TPSS gives RhIrZrMg in F4̄3m (same cell size and shape as MgTiIrRh) a calculated electronic band gap of 0.00 eV.

HISS gives GaSb in R-3m a calculated electronic band gap of 0.70 eV. Experiment gives GaSb (zinc blende, F-43m) a band gap of 0.72 eV (300 K, optical absorption).

DSH predicts that ordered Sn₀.₆Ge₀.₄S₂ in P3̄m1 (biaxially strained by -1.6% in the (0001) plane) has a calculated electronic band gap of 1.78 eV.

hybrid DFT (HSE06) gives Be2ZnCdSe4 in Pc a calculated electronic band gap of 3.20 eV.

mBJ predicts that ordered Mg₀.₅Hg₀.₅O in R3̄m has a calculated electronic band gap of 3.13 eV.

hybrid DFT (HSE06) gives Ga₄NP₂As in Pmm2 (same cell size and shape as Ga₄NP₂Sb) a calculated electronic band gap of 0.74 eV.

HISS+SOC predicts that TiNiSb in P4/nmm has a calculated electronic band gap of 0.00 eV.

DFT (PBEsol) predicts that GaRbC₂O₆ in R3̄ has a calculated electronic band gap of 3.88 eV.

DFT (PBEsol) gives Mg2Zn3O5 in I4/mmm a calculated electronic band gap of 1.60 eV. Experimentally, Zn0.6Mg0.4O (alloy, wurtzite, P63mc) has an optical gap of 4.35 eV (film, 298 K, approximate, excitonic absorption edge, barrier layers, optical transmittance).

rVV10 gives TaTi₂S₅Se in P3m1 (external pressure of 6 GPa) a calculated electronic band gap of 0.00 eV.

r²SCANh gives Sr₂OIBr in Ima2 (biaxially strained by +0.75% in the (100) plane) a calculated electronic band gap of 4.71 eV.

LDA (VWN) gives In3AlP3Sb in R3m a calculated electronic band gap of 0.26 eV.

hybrid DFT (HSE06) gives Zr3Sn in P63/mmc a calculated electronic band gap of 0.00 eV. Experiment gives Zr3Sn (A15, Pm-3n) a band gap of 0 eV (a metal, no gap).

DD-r²SCANH predicts that TiZrO4 in Pmc21 (on the lattice of TiGeO4) has a calculated electronic band gap of 5.35 eV. As measured, unstrained TiZrO4 (alloy, Pbcn) has a band gap of 3.65 eV (diffuse reflectance at room temperature).

hybrid DFT (HSE06) gives FeCr2SnO6 in R3 a calculated electronic band gap of 0.00 eV.

r²SCAN+rVV10 gives WSSe in C2/m a calculated electronic band gap of 0.00 eV. When WSSe (P3m1) is measured, the optical gap is 1.9 eV (film, 1 layer, 0 K, photoluminescence).